According to HSE06 hybrid DFT, ZrIr7 (space group Fm-3m) has an average volume per atom of 14.6 Å^3/atom.
At the PET-OMat-S (machine-learned potential) level, orthorhombic Pd$_5$SrGe$_2$ (space group Immm) (+3.6% biaxial strain in the (001) plane) shows an average volume per atom of 19.0 Å^3/atom.
According to HSE06 hybrid DFT, tetragonal Ga$_4$Cu$_2$VZr (space group P4mm) (+1.5% uniaxial strain along [100]) has an average volume per atom of 15.4 Å^3/atom.
At the HSE06 hybrid DFT level, triclinic RbB$_3$S$_5$ (space group P1) shows an average volume per atom of 22.5 Å^3/atom.
According to rVV10, triclinic C$_{20}$H$_{17}$ClN$_2$O$_4$ (space group P1) (at 1.5 GPa) has an average volume per atom of 8.9 Å^3/atom. When C20H17ClN2O4 (P1) at ambient pressure is measured, the volume is 10.29 Å³/atom (296 K, diffraction).
At the DFT (PBEsol) level, orthorhombic Pd$_2$V (space group Immm) (+2% biaxial strain in the (010) plane) shows an average volume per atom of 14.0 Å^3/atom. Experiment gives unstrained Pd2V (Immm) a volume of 14.18 Å³/atom (diffraction).
At the HSE06+D3 level, orthorhombic C$_5$H$_7$I$_2$N$_5$ (space group Pnma) shows an average volume per atom of 13.6 Å^3/atom.
At the r2SCAN meta-GGA level, trigonal In$_4$B$_2$N$_3$As$_3$ (space group P3m1) shows an average volume per atom of 17.3 Å^3/atom.
At the DFT (PBEsol) level, trigonal SnPbMgTe$_3$ (space group P3m1) (-3% uniaxial strain along [0001]) shows an average volume per atom of 30.0 Å^3/atom.
At the r2SCAN+rVV10 level, monoclinic ordered SnTe$_{0.125}$Se$_{0.875}$ (space group Cm) shows an average volume per atom of 28.0 Å^3/atom.
At the DFT (PBEsol) level, monoclinic ordered LiCNSe$_{0.5}$S$_{0.5}$ (space group Pm) shows an average volume per atom of 21.7 Å^3/atom.
At the DFT (PBEsol) level, tetragonal AlTlAgNaS$_4$ (space group I$\bar{4}$) shows an average volume per atom of 23.9 Å^3/atom.